Calculated properties

Formula & Space group & Case & Functional & Remark & Result & measured \\
\hline
Li$_2$AgAuTiS$_4$ & I222, No. 23 & - & B1WC & - & calculated smallest direct gap 2.554 eV & - \\
In$_2$Si$_2$S$_3$O$_3$ & P1, No. 1 & +1% [001] uniaxial strain & HSE06 hybrid DFT & - & calculated smallest direct gap 2.870 eV; energy relative to the unstrained cell 0.533 meV/atom; uniaxial stress, positive in tension 0.965 GPa & - \\
BeZn$_3$S$_3$Se & R3m, No. 160 & - & DFT (PBEsol) & - & electron effective mass 0.18 m_e & - \\
RuNiAgAl$_2$ & I4mm, No. 107 & - & r2SCAN meta-GGA & - & Drude plasma energy (mean over directions) 4.988 eV; Drude plasma energy (in the basal plane) 5.151 eV; Drude plasma energy (along c) 4.644 eV; resistivity times mean free path, ρλ (mean over directions) 12.17 10⁻¹⁶ Ω m²; resistivity times mean free path, ρλ (in the basal plane) 10.86 10⁻¹⁶ Ω m²; resistivity times mean free path, ρλ (along c) 16.06 10⁻¹⁶ Ω m² & - \\
Ga3InP3Sb & Amm2 & - & WC & - & formation energy -0.25 eV/atom & - \\
CsYSe$_2$ & R-3m, No. 166 & in the CsLaSe$_2$ lattice & HSE03 & - & calculated smallest direct gap 3.191 eV & - \\
Mg$_2$Cd$_2$BeTe$_5$ & R3m, No. 160 & - & r2SCAN meta-GGA & - & volume 32.1 Å³/atom & - \\
blue gold (AuIn$_2$) & - & - & DFT-LDA & - & formation energy -0.30 eV/atom & formation enthalpy = -18 kcal/mol (298.15 K) \\
Ge$_2$NiF$_6$ & P-3, No. 147 & - & rVV10 & - & electron effective mass 2.29 m_e & - \\
ZrAs$_2$O$_6$F$_2$ & P-3m1, No. 164 & 4 GPa & G0W0+BSE & - & binding energy of the lowest direct exciton 0.923 eV; refractive index at 589 nm with excitons 1.800 & - \\
copper metasilicate (CuSiO$_3$) & Pmma, No. 51 & (001) in-plane biaxial strain of -0.5% & rVV10 & not the ground state & lowest optical phonon at the zone centre (negative if imaginary) 49.05 cm⁻¹ & - \\
Zn$_7$Rh$_2$ & P-31m, No. 162 & - & DFT (PBEsol) & - & density of states within about 0.2 eV of the Fermi level 0.593 states/eV per atom & - \\
Ag$_2$ScBSe$_4$ & I-4, No. 82 & - & MACE-MPA-0 (machine-learned potential) & - & lowest optical phonon at the zone centre (negative if imaginary) 26.23 cm⁻¹ & - \\
beta-cristobalite-type germanium dioxide & I-42d, No. 122 & +2.4% [001] uniaxial strain & r2SCAN meta-GGA & - & energy relative to the unstrained cell 0.879 meV/atom; uniaxial stress, positive in tension 0.749 GPa & - \\
PdNiSn$_4$ & P4/mmm, No. 123 & 4 GPa & r2SCAN meta-GGA & - & density of states within about 0.2 eV of the Fermi level 0.379 states/eV per atom & - \\
NbMnIrNi & Pmmm, No. 47 & - & DFT-LDA & doubtful: it includes the strain energy of another functional's geometry & formation energy -0.25 eV/atom & - \\
ordered Sr$_{1.5}$Ca$_{0.5}$NBr & R-3m, No. 166 & - & r2SCAN meta-GGA & - & electron effective mass 0.47 m_e & - \\
chromium diboride (CrB$_2$) & R-3m, No. 166 & - & HSE06 hybrid DFT & - & volume 7.6 Å³/atom & CrB2 (P6/mmm): volume = 7.82 Å³/atom (diffraction) \\
TaNbW10 & P-1 & - & DFT (PBEsol) & - & bulk modulus 300 GPa & - \\
Ba$_2$PtAu & Amm2, No. 38 & 1.5 GPa & SevenNet-l3i5 (machine-learned potential) & - & lowest optical phonon at the zone centre (negative if imaginary) 43.69 cm⁻¹ & - \\
Rb2ThBr2I4 & C2/m & - & r2SCAN meta-GGA & - & formation energy -1.90 eV/atom & - \\
CsSc$_2$F$_7$ & Cmmm, No. 65 & - & SevenNet-0 (machine-learned potential) & - & shear modulus (Hill average) 38.30 GPa; Young's modulus (Hill average) 97.84 GPa; Poisson's ratio (Hill average) 0.277; longitudinal speed of sound in a polycrystal 5.708 km/s; transverse speed of sound in a polycrystal 3.169 km/s; elastic Debye temperature 421.5 K & - \\
AuMnS$_2$ & R-3m, No. 166 & in the AuCoS$_2$ lattice & r2SCAN meta-GGA & - & magnetic moment 0.50 μB/atom & - \\
LuCuSSe & P3m1 & - & PET-OMat-S+D3(BJ) (machine-learned potential) & - & mean lattice thermal conductivity at 300 K 4.851 W/(m K); lattice thermal conductivity across the c axis at 300 K 5.454 W/(m K); lattice thermal conductivity along the c axis at 300 K 3.645 W/(m K); mean lattice thermal conductivity at 300 K with a single isotope of each element 4.880 W/(m K) & - \\
LaYSn$_2$ & P4/mmm, No. 123 & - & rMS-RPBEl & - & density of states within about 0.2 eV of the Fermi level 0.887 states/eV per atom & - \\
MoW2Co & Ama2 & - & r2SCAN meta-GGA & - & density 14.81 g/cm³; mean distance to the nearest neighbour 2.514 Å; lattice constant a 4.918 Å; lattice constant b 6.903 Å; lattice constant c 6.904 Å; mean distance from Mo to its 14 nearest neighbours 2.845 Å & - \\
Ga5N2P2As & R3m & - & r2SCAN meta-GGA & - & density 5.023 g/cm³; mean distance to the nearest neighbour 2.141 Å; lattice constant a 3.628 Å; mean distance from the Ga site to its first shell of neighbours 2.223 Å & - \\
CrB-type SrSi & Cmcm & - & HISS & - & density of states within about 0.2 eV of the Fermi level 0.220 states/eV per atom & - \\
ordered Cd$_{0.5}$Zn$_{0.5}$Te & Pmm2, No. 25 & (001) in-plane biaxial strain of +1% & RS-DDH & - & calculated smallest direct gap 1.681 eV & - \\
ordered Mg$_{0.5}$Cd$_{0.5}$S$_{0.5}$Se$_{0.5}$ & P3m1, No. 156 & (0001) in-plane biaxial strain of -1% & DFT-LDA & - & energy relative to the unstrained cell 1.478 meV/atom; mean in-plane stress, positive in tension -0.933 GPa & - \\
ordered CaZn$_{0.75}$Hg$_{0.25}$As & P1, No. 1 & - & SOGGA11 & - & volume 25.0 Å³/atom & - \\
LiInSeTe & R3m, No. 160 & - & SCAN0 & - & calculated smallest direct gap 2.807 eV & - \\